First-principles data

MoO2I2 [C2/c, monoclinic], at 2 gigapascals
functional: OFR2
density of states N(E) averaged over approximately EF ± 0.2 eV: 0.140 states/eV per atom

LaScGa4 [P6/mmm, hexagonal]
functional: r2SCAN
ρ0λ along c: 14.26 10⁻¹⁶ Ω m²

LaYFe2Ge2Si4 [Amm2, orthorhombic]
functional: SevenNet-l3i5 (machine-learned potential)
cell volume per atom: 17.1 Å3/atom

RuAl2 [I4/mmm]
functional: r2SCAN
cell volume per atom: 13.7 Å3/atom

KAlBiH [P3m1]
functional: SevenNet-l3i5 (machine-learned potential)
cell volume per atom: 27.8 Å3/atom

ilmenite-type ZnGeO3 [R-3], -1.2% biaxial strain in the (0001) plane
functional: PBEsol
strain energy per atom: 4.003 meV per atom
mean in-plane stress (negative in compression): -5.456 GPa

Sr2Cu3Ge [R-3m, rhombohedral]
functional: HSE06
cell volume per atom: 20.6 Å3/atom

Pd3PtAu2In6 [Immm, orthorhombic]
functional: PBEsol
mean Au–neighbor distance (8 nearest neighbors): 2.880 Å

KNbO3 [Amm2, orthorhombic]
functional: HSE06
calculated smallest valence-to-conduction band gap at the same k-point: 4.372 eV

β-PtO2 [Pnnm, orthorhombic], -1.5% axial strain in the [001] direction
functional: DD-r2SCANH
calculated smallest valence-to-conduction band gap at the same k-point: 1.497 eV

Ga2SiTe [I-42d], +2% uniaxial strain along [001]
functional: r2SCAN
strain averaged over the two transverse directions: -0.582 %

delafossite CuAlO2 [R-3m, rhombohedral], -1% axial strain in the [0001] direction
functional: rigid-ion Morse (force field)
cell volume per atom: 9.8 Å3/atom
lab value: unstrained CuAlO2 (R-3m): volume 10.04 Å³/atom (diffraction)

In5AlP6 [P3m1, trigonal]
functional: PET-OMAD-S (machine-learned potential)
stiffness matrix element C44: 26.95 GPa
VRH Poisson's ratio: 0.296
calculated Vickers hardness (empirical relation): 4.714 GPa
longitudinal sound speed in the polycrystalline material: 4.931 km/s
vt (polycrystal): 2.652 km/s
elastic-constant Debye temperature TD: 303.4 K

CdZnSeTe [I212121], at 2 GPa
functional: PBEsol
cell volume per atom: 26.9 Å3/atom

MgBiO3 [R-3, rhombohedral], biaxial ε∥ = -1%, (10-10) plane
functional: HISS
frequency of the lowest Γ-point optical mode (negative values denote imaginary frequencies): 102.7 cm^-1

SrCP2 [R-3m]
functional: r2SCAN
density ρ: 2.175 g/cc
average nearest-neighbor distance: 2.007 Å
lattice parameter a: 4.889 Å
unit-cell edge length c: 17.87 Å
average distance from the P site to the atoms in its nearest-neighbour shell: 1.634 Å